First-principles data

crystal	symmetry	system	method	result	lab value
trigonal FeMg2SrH8	P-3m1, #164	-	PBE	cell length a 4.487 Å; c 6.580 Å	a = 4.517, c = 6.581 Å (powder X-ray diffraction)
Sn9Si	Cm	neutral Sn vacancy (site 7 of 9), 30-atom cell, Sn-rich	PBEsol	E_form 1.60 eV	-